Calculated properties

- fergusonite lanthanum orthoniobate: HSE06 calculated E_gap 5.4 eV [measured: band gap 4.35 eV (monoclinic fergusonite, powder, UV-vis diffuse reflectance)]
- Zn2HgSSe2 [P3m1]: Hartree-Fock calculated E_gap 7.0 eV
- AlPtMo6 [Pm-3]: PBEsol calculated E_gap 0.0 eV
- Ru3WMo4 [I4/mmm]: HSE06 calculated E_gap 0.0 eV
- NiLaSb [P63/mmc]: PBEsol calculated E_gap 0.0 eV
- CoRhLaCa [Amm2]: optB88-vdW calculated E_gap 0.0 eV
- Al4RhNi2Co [Pmmm]: PBEsol calculated E_gap 0.0 eV
- Zn3Be3TeSe5 [Cm]: DD-RSH-CAM calculated E_gap 3.3 eV
- InAlP2 [P3m1], -2.25% uniaxial strain along [0001]: MS2 calculated E_gap 1.9 eV [measured: Al0.5In0.5P (alloy, F-43m): smallest direct gap 2.61 eV (film, 6e+17 carriers per cm³, p-type cladding layer in laser structure, photoreflectance)]
- GaZrSc2C [P4/mmm], same cell size and shape as Sc2TiGaC: LDA calculated E_gap 0.0 eV
- CuPdScGe2 [I-4m2], -2.4% equibiaxial strain in (001): optB86b-vdW calculated E_gap 0.0 eV
- AlLuIn2S6 [R3]: HSE06 calculated E_gap 2.5 eV